Simulation summary

NaNiF3 in Pm-3m was studied in PBE+U, where its volume equals 13 Å3/atom. When NaNiF3 (Pnma) is measured, the volume is 11.42 Å³/atom (293 K, diffraction). Within PBE+D3, S4O5F8 in P1 is found to have a volume of 17 Å3/atom. Within r2SCAN+U+rVV10, Br9 Rb3 V2 in P63/mmc is found to have a volume of 31 Å3/atom. Ba2 Ce1 O4 in Cmce was studied in r2SCAN meta-GGA, where its volume equals 19 Å3/atom.